SevenNet-0+D3(BJ) (machine-learned potential) gives TiSnS4 in P-3m1 (-0.8% biaxial strain in the (0001) plane) (remark: without LO-TO splitting) a top optical phonon of 346 cm-1. LAK gives CdMnTe2 (cadmium manganese telluride) in P3m1 (under an applied pressure of 1.5 GPa) a largest spin moment on one atom of 4.382 μB. PBEsol predicts that Rb2Zn3GeAs4 in C222 ((001) in-plane biaxial strain of +2%) has a longest distance from Zn to its first shell of neighbours of 2.936 Å and a strain normal to the (001) plane of -1.625 %. PBE predicts that WCo in R-3m has a net moment of 0.23 μB/atom. Measurements on HFeO2 (Pnma) find a volume of 8.55 Å³/atom (298 K, diffraction). WC gives goethite (HFeO2) in Pnma (no spin) a volume of 7.1 Å³/atom. PET-MAD-S 1.6 (machine-learned potential) predicts that InB3N4 in Imm2 (remark: doubtful: it includes the strain energy of another functional's geometry) has an energy of formation of -0.18 eV/atom. SevenNet-l3i5+D3(BJ) (machine-learned potential) gives Al4TeSeS2 in P3m1 a shear modulus (Hill average) of 12.40 GPa, a Young's modulus (Hill average) of 32.16 GPa, an elastic constant C11 of 72.22 GPa, an elastic constant C12 of 24.22 GPa, an elastic constant C13 of 9.28 GPa and an elastic constant C33 of 31.95 GPa. When unstrained SrTiO3 (Pm-3m) is measured, the band gap is 3.2 eV (powder, photoelectrochemical photocurrent spectrum). r2SCAN predicts that cubic SrTiO3 in Pm-3m (+2.25% axial strain in the [111] direction) has a calculated band gap of 2.11 eV. Experiment gives GeBi4Te7 (P-3m1) a = 4.36, c = 23.92 Å (powder XRD) and a density of 7.61 g/cm³ (hexagonal). rev-vdW-DF2 predicts that GeBi4Te7 in P-3m1 has a lattice constant a of 4.389 Å, a lattice constant c of 23.98 Å, a density of 7.476 g/cm³, a mean distance to the nearest neighbour of 3.083 Å, a shortest distance from Bi to its first shell of neighbours of 3.081 Å and a longest distance from Bi to its first shell of neighbours of 3.277 Å. PBE+D2 gives CdSn3O4 in P4mm a density of states within about 0.2 eV of the Fermi level of 0.067 states/eV per atom. PBE+D3(BJ) gives GeSi3C3Sn in Pmm2 (+1.5% axial strain in the [100] direction) a density of states within about 0.2 eV of the Fermi level of 0.150 states/eV per atom. GW (G₀W₀@PBE) predicts that ScAl5N6 (scandium aluminum nitride) in C2/m (+2% axial strain in the [010] direction) has a calculated band gap of 4.08 eV. LDA gives the Au-Ag-Sn compound AuAgSn2 in P-3m1 a volume of 21.9 Å³/atom. AM05 predicts that CuBiSe2 (copper bismuth selenide) in R3m has a density of states within about 0.2 eV of the Fermi level of 0.311 states/eV per atom and a mean Fermi velocity of 3.281 10⁵ m/s. MACE-MPA-0 (machine-learned potential) gives Ga3PAs2 in Cc an energy relative to the Imm2 order of -0.667 meV/atom. r2SCAN predicts that AgCoO2 (silver cobalt oxide) in R-3m (+0.75% axial strain in the [0001] direction) has an energy relative to the unstrained cell of 0.687 meV/atom and a uniaxial stress, positive in tension of 2.709 GPa. SevenNet-0 (machine-learned potential) gives MoCr3O8 (molybdenum chromium oxide) in Cmmm a bulk modulus of 164 GPa. Experimentally, unstrained SnS (orthorhombic distorted rocksalt) has a band gap of 1.1 eV. mBJ gives β-SnS in Cmcm (-1.2% axial strain in the [001] direction) a calculated band gap of 0.51 eV. GFN1-xTB (tight binding) gives 3C-SiC ((111) plane strained biaxially by +2%, remaining dimensions unchanged) an energy relative to the unstrained cell of 14.18 meV/atom and a mean in-plane stress, positive in tension of 9.651 GPa. PBE gives Sn2GePb in Pmm2 a bulk modulus of 34 GPa. PBE predicts that the Y-Ag-Ga compound Y2AgGa in P4/mmm (under an applied pressure of 6 GPa) has a density of states within about 0.2 eV of the Fermi level of 0.647 states/eV per atom. PBE+D3(BJ) gives AlBN2 in P-3m1 (under an applied pressure of 3 GPa) a mean electron mass of 0.64 m_e. PBE predicts that CuPt-ordered Ga2AsSb in R3m has a volume of 26.7 Å³/atom. PBEsol predicts that Hf4Sn2SiGeO16 in P-4m2 has a lattice constant a of 6.713 Å, a lattice constant c of 6.445 Å, a density of 7.478 g/cm³ and a mean distance to the nearest neighbour of 1.863 Å. Experimentally, unstrained BaZrO3 (Pm-3m) has a volume of 14.73 Å³/atom (diffraction). r2SCAN gives cubic BaZrO3 (-1.6% axial strain in the [110] direction) a volume of 14.8 Å³/atom. PBE gives the Ti-Ta-Ni compound Ti13Ta9Ni8 in R3m a net moment of 0.00 μB/atom. When FeCl2 (R-3m) is measured, the saturation moment per atom is 1.467 μB (single crystal, in a saturating field, 4.2 K, saturation magnetisation above the metamagnetic transition). PBE gives FeCl2 in C2/m (remark: not the ground state) a net moment of 0.00 μB/atom. GLLB-SC gives Li2TaNbO6 (lithium tantalum niobium oxide) in R3 (+3% axial strain in the [0001] direction) a calculated band gap of 5.98 eV. RPBE gives Zn4SeTe3 in P3m1 an energy of formation of -0.43 eV/atom. PBEsol predicts that hcp Co in P63/mmc (remark: doubtful) has a density of states within about 0.2 eV of the Fermi level of 0.847 states/eV per atom. PBEsol predicts that InAl7P8 (indium aluminum phosphide) in R3m has a density of 2.720 g/cm³, a mean distance to the nearest neighbour of 2.374 Å, a lattice constant a of 3.903 Å, a lattice constant c of 76.54 Å and a mean distance from the In site to its 4 nearest neighbours of 2.486 Å. PBEsol predicts that CdHgSTe in P3m1 ((0001) in-plane biaxial strain of -1%) has a strain normal to the (0001) plane of 0.824 %.